| crystal | space group | theory | result | measured |
|---|---|---|---|---|
| Ag$_{7}$PbP$_{3}$S$_{12}$ | P2$_{1}$/c | r²SCANh | length of lattice vector a 10.858 Å; lattice constant b 9.976 Å; lattice parameter c 21.347 Å; interaxial angle β 118.89 degrees | - |
| niobium(V) iodide | P$\bar{1}$ | PBE0 | length of lattice vector a 7.581 Å; lattice constant b 8.124 Å; lattice parameter c 10.773 Å; angle between the b and c axes 109.82 degrees; interaxial angle β 91.24 degrees; interaxial angle gamma 115.60 degrees | a = 7.591, b = 10.322, c = 6.977 Å (X-ray diffraction, on the paper's own axes) |
| RbSc(SeO$_{3}$)$_{2}$ | P6$_{3}$mc | r2SCAN | length of lattice vector a 5.622 Å; lattice parameter c 12.263 Å | a = 5.593, c = 12.233 Å (298 K, diffraction) |
| Sr$_{2}$SnS$_{3}$F$_{2}$ | Pnma | revPBE+D3 | length of lattice vector a 5.912 Å; lattice constant b 19.016 Å; lattice parameter c 5.887 Å | a = 5.936, b = 18.842, c = 5.949 Å (diffraction, on the paper's own axes) |
| LuAg$_{2}$ | I4/mmm | vdW-DF-cx | length of lattice vector a 3.606 Å; lattice parameter c 9.037 Å | a = 3.628, c = 9.113 Å (MoSi2 type) |
| SrMgSnSe$_{4}$ | Fdd2 | MS2 | length of lattice vector a 21.837 Å; lattice constant b 22.079 Å; lattice parameter c 13.463 Å | a = 21.76, b = 21.858, c = 13.406 Å (293 K, diffraction, on the paper's own axes) |
| BST 50/50 | Fm$\bar{3}$m | PBE0 | length of lattice vector a 7.873 Å | - |
| Y$_{5}$Pb$_{3}$ | P6$_{3}$/mcm | rev-vdW-DF2 | length of lattice vector a 9.004 Å; lattice parameter c 6.595 Å | - |
| CeRhIn$_{5}$ | P4/mmm | r2SCAN | length of lattice vector a 4.686 Å; lattice parameter c 7.530 Å | a = 4.638, c = 7.521 Å (tetragonal HoCoGa5-type, single crystal, 1.9 K, single-crystal neutron diffraction) |
| Ni3Sn-type lanthanum trialuminide | - | B3LYP | length of lattice vector a 6.731 Å; lattice parameter c 4.725 Å | a = 6.667, c = 4.616 Å (hexagonal, precipitate in Ti alloy) |
| rubidium tetrachloroaurate(III) | C2/c | AM05 | length of lattice vector a 12.639 Å; lattice constant b 6.082 Å; lattice parameter c 10.365 Å; interaxial angle β 101.80 degrees | b = 5.902 Å (crystal structure determination, on the paper's own axes) |
| yttrium barium cuprate | Pmmm | B3LYP | length of lattice vector a 3.864 Å; lattice constant b 3.894 Å; lattice parameter c 12.011 Å | a = 3.819, b = 3.883, c = 11.669 Å (295 K, on the paper's own axes) |
| monoclinic cerous phosphate | - | vdW-DF3-opt2 | length of lattice vector a 6.470 Å; lattice constant b 7.025 Å; lattice parameter c 8.213 Å; interaxial angle β 126.42 degrees | b = 7.016 Å (diffraction, on the paper's own axes) |
| CsLaP$_{4}$O$_{12}$ | P2$_{1}$ | LAK | length of lattice vector a 7.268 Å; lattice constant b 9.341 Å; lattice parameter c 8.853 Å; interaxial angle β 99.36 degrees | - |
| half-Heusler LiCdP | F-43m | r²SCAN+D4 | length of lattice vector a 6.068 Å | a = 6.089 Å (powder X-ray diffraction) |
| lanthanum tritelluride | Cmcm | vdW-DF2 | length of lattice vector a 4.597 Å; lattice constant b 27.836 Å; lattice parameter c 4.597 Å | a = 4.392, b = 26.245, c = 4.417 Å (powder XRD, on the paper's own axes) |